DFT results

crystal & symmetry & system & method & remark & result & experimental value \\
\hline
VOCl & Pmmn, no. 59 & - & r²SCAN+D3(BJ) & - & largest local magnetic moment (spin contribution) 1.524 μ_B & ordered moment = 1.3 μB (for V, roughly, at 2 K, by neutron diffraction, on a powder) \\
alpha-Ga4GeO8 & - & - & DFT (r2SCAN) & doubtful: it includes the strain energy of another functional's geometry & enthalpy of formation -2.0 eV/atom & - \\
hexagonal close-packed Ru & - & +1.5% biaxial strain in the (0001) plane & EAM (force field) & - & lowest Γ-point phonon frequency excluding acoustic modes (imaginary reported as negative) 187.7 cm⁻¹ & - \\
HfZrSe4 & P21/m & -3% uniaxial strain along [100] & GW (G0W0@PBE) & - & theoretical bandgap 1.4 eV & - \\
Al3PAs2 & I-4m2, no. 119 & -2.25% uniaxial strain along [100] & DFT (r2SCAN) & - & theoretical minimum direct energy gap 2.057 eV & - \\
LiNbO3-type MnSnO3 & - & - & DFT-PBEsol & - & magnetic moment per atom 0.0 μB/atom & - \\
barium tin titanium oxide (Ba3SnTi2O9) & P4/mmm, no. 123 & at 4 GPa & hybrid DFT (HSE06) & - & theoretical minimum direct energy gap 3.412 eV & - \\
SnPt3S2Se6 & - & two-dimensional structure, +1.6% uniaxial strain along a shortest lattice vector, other dimensions held & RPBE & - & EA 4.4 eV & - \\
cadmium zinc oxide (CdZnO2) & P3m1, no. 156 & - & hybrid DFT (HSE06) & - & theoretical bandgap 1.5 eV & - \\
titanium vanadium oxide (TiVO4) & Pc, no. 7 & -1.5% uniaxial strain along [010] & PET-OMat-S (machine-learned potential) & - & average volume per atom 10 Å³/atom & - \\
GaAl6PAs6 & Imm2 & - & LAK & - & directionally averaged hole effective mass (harmonic mean) 0.293 m_0 & - \\
SnSi4Ge5 & R3m & -1% biaxial strain in the (10-10) plane & DFT-PBEsol & - & average volume per atom 22 Å³/atom & - \\
1T-SnSe2 & P-3m1 & - & rev-vdW-DF2 & without LO-TO splitting & ω_max(Γ) 234 cm⁻¹ & - \\
wurtzite MgSe & P63mc, no. 186 & +3.6% shear strain between [0001] and [11-20] & GLLB-SC & - & directionally averaged hole effective mass (harmonic mean) 0.677 m_0 & - \\
titanium sulfide (TiS2) & P-3m1, no. 164 & on the lattice of SnS2 & DFT (LDA) & - & lowest Γ-point phonon frequency excluding acoustic modes (imaginary reported as negative) -74.46 cm⁻¹ & - \\
Hg5S4Se & Imm2 & - & SevenNet-0+D3(BJ) (machine-learned potential) & - & enthalpy of formation -0.2 eV/atom & - \\